rhombohedral AuAgCl6 (R-3, no. 148) | HSE06 | computed band-gap energy 1.58 eV
cubic BeZnB (F-43m, no. 216) | PBEsol | DOS within ~0.2 eV of E_F 0.266 states/eV per atom | average v_F 9.918 10⁵ m/s | G_VRH 92.75 GPa | Young's modulus (Voigt–Reuss–Hill average) 228.7 GPa | C11 261.8 GPa | C12 83.22 GPa
trigonal RbCdLaF6 (P312, no. 149) | r2SCAN | softest optical mode frequency at q = 0 (negative if unstable) 14.95 cm⁻¹ | ε_∞ (isotropic average) 2.019 | directionally averaged long-wavelength refractive index 1.421 | optical birefringence (extraordinary minus ordinary) -0.073
Li3RhO4 (Cmmm), +1% biaxial strain in the (010) plane | PET-OMat-S (machine-learned potential) | maximum zone-centre phonon frequency ω_max of the modelled cell 627.8 cm⁻¹ | E_strain 0.882 meV/atom | average in-plane stress (tensile positive) 1.537 GPa
trigonal Li2H6PtO6 (P-3, no. 147), -1.5% (0001) biaxial strain | rVV10 | volume per atom 7.4 Å³ per atom
tetragonal Ca2La2Ir (P4/mmm, no. 123) | PET-OMat-S (machine-learned potential) | G_VRH 18.77 GPa | Young's modulus (Voigt–Reuss–Hill average) 48.75 GPa | C11 88.55 GPa | C12 26.76 GPa | C13 21.00 GPa | C33 57.61 GPa
InSnSb (P3m1), -0.75% uniaxial strain along [0001] | LDA (remark: doubtful) | average v_F 8.675 10⁵ m/s
monoclinic Li3H3I2ClBr3 (Cm, no. 8) | AM05 | volume per atom 26.6 Å³ per atom
cubic TiCu5 (F-43m, no. 216) | MACE-MPA-0 (machine-learned potential) | longitudinal acoustic velocity (polycrystalline average) 5.287 km/s | polycrystalline shear wave velocity 2.825 km/s | elastic-constant Debye temperature T_D 400.1 K
cubic TaNi3 (Pm-3m, no. 221) | HSE06 | DOS within ~0.2 eV of E_F 1.524 states/eV per atom | average v_F 1.847 10⁵ m/s
tetragonal BaRuRhP2 (I-4m2, no. 119) | MACE-MPA-0 (machine-learned potential) | formation energy from the elements -0.99 eV atom⁻¹
orthorhombic Al3B2As5 (Imm2, no. 44) | PBE0 (remark: without LO-TO splitting) | highest-frequency Γ mode without LO–TO splitting 622 cm⁻¹
Ta4GaC2As (P-6m2) | PBEsol (remark: without LO-TO splitting) | highest-frequency Γ mode without LO–TO splitting 665 cm⁻¹
hexagonal La2O3 (P-3m1, no. 164), under +3.6% shear between [1-100] and [0001] | HSE06 | computed band-gap energy 5.26 eV; vs observed: unstrained La2O3 (P-3m1): band gap = 5.5 eV (optical edge)
rhombohedral Pb2Zn2Se3Te (R3m, no. 160) | PBEsol | formation energy from the elements -0.37 eV atom⁻¹
orthorhombic SnAs3 (Pmm2, no. 25) | HSEsol | volume per atom 21.7 Å³ per atom
orthorhombic Hf2SnSiO8 (Cmm2, no. 35) | HSE06 | m_e* 0.55 mₑ
Y2Ir3Zn (R-3m) | MACE-MPA-0 (machine-learned potential) | softest optical mode frequency at q = 0 (negative if unstable) 67.80 cm⁻¹
tetragonal CuAg (I4_1/amd, no. 141) | PBEsol | bulk modulus 139 GPa
monoclinic Na2CrOCl5 (Cm, no. 8) | r2SCAN | formation energy from the elements -1.56 eV atom⁻¹
FeB-type TiSi (Pnma), -0.5% biaxial strain in the (001) plane | optB86b-vdW | volume per atom 14.7 Å³ per atom
monoclinic Zn3PI3 (Pm, no. 6), uniaxially strained by -3.6% along [100], zero transverse strain | r2SCAN (remark: without LO-TO splitting) | highest-frequency Γ mode without LO–TO splitting 389 cm⁻¹
Pt3Ni2 (C2/m), on the lattice of Rh3Ni2 | HISS | net magnetization 0.61 μ_B/atom
tetragonal ordered Mg0.5Zn0.5Te (P-4m2, no. 115), -1.5% (001) biaxial strain | r²SCAN+D4 | softest optical mode frequency at q = 0 (negative if unstable) 42.54 cm⁻¹ | ε_∞ (isotropic average) 6.241 | directionally averaged long-wavelength refractive index 2.498 | optical birefringence (extraordinary minus ordinary) -0.025